Simulation summary

Q: What does r²SCAN+rVV10 give for Br1 Cd1 H1 S1 (Pmn2₁, orthorhombic)?
A: The net moment is 0.0 μB per atom.

Q: What does r²SCAN give for NiPt3Si4 (P21/m)?
A: The density is 10.97 g/cm³, the energy above competing phases is 5 meV/atom, the cohesive energy is 5.67 eV/atom and the states at Fermi level is 0.26 per eV per atom.

Task: estimate the HSE06 result for chalcopyrite AgGaSe₂.
Answer: theoretical least direct gap 1.44 eV and theoretical band gap with spin-orbit coupling 1.38 eV
Measurements on AgGaSe2 (I-42d) find a band gap of 1.83 eV (chalcopyrite, 300 K) and a band gap of 1.83 eV (direct).

Q: What does r²SCAN give for the (310) surface of Hf1 N4 Zr4 (I4/m, tetragonal)?
A: The work function is 2.7 eV.

Q: What does PBEsol give for Mo3Zn3N (Fd-3m)?
A: The shear modulus is 119 GPa and the Young's modulus is 306 GPa.

Task: estimate the r²SCAN+rVV10 result for O4 Y2 (C2/m, monoclinic).
Answer: theoretical band gap 4.3 eV

Task: estimate the r²SCAN+D4 result for BiS2 (C2/m).
Answer: barrier to sliding 3.80 meV/Å² and barrier to sliding, at the harder gap if there are two 3.80 meV/Å²

Q: What does r²SCAN give for Ca1 Sn3 (Pm3̄m, cubic)?
A: The volume is 27 Å³ per atom.
As measured, Ca1 Sn3 (Pm-3m) has a volume of 26.49 Å³/atom (diffraction).

Task: estimate the r²SCAN result for BaSr15Nb8O24N8 (Cm).
Answer: volume 15 Å³ per atom

Q: What does r²SCAN give for ZrNb2 (I4/mmm)?
A: The density is 7.77 g/cm³, the energy above competing phases is 55 meV/atom, the cohesive energy is 6.13 eV/atom and the states at Fermi level is 1.36 per eV per atom.

Q: What does an optimally tuned hybrid with spin-orbit coupling give for Ruddlesden-Popper Ba₂SnO₄?
A: The theoretical band gap is 5.0 eV.

Task: estimate the r²SCAN result for half-Heusler MnPtSn.
Answer: density 10.25 g/cm³, energy above competing phases -17 meV/atom, cohesive energy 4.61 eV/atom and states at Fermi level 0.56 per eV per atom